Simulation summary

According to WC, rock-salt BaO (+4.5% shear, axes [001] and [110]) has a theoretical E_gap of 1.9 eV. When unstrained BaO (NaCl structure, Fm-3m) is measured, the band gap is 3.98 eV (2 K, direct, at X).
At the rev-vdW-DF2 level, PbSe (P6₃mc) shows an elastic tensor component C44 of 11.96 GPa and a Poisson's ratio ν_H in the Hill approximation of 0.282. When PbSe (Fm-3m) is measured, the Poisson's ratio is 0.291 (isotropic average of measured elastic constants).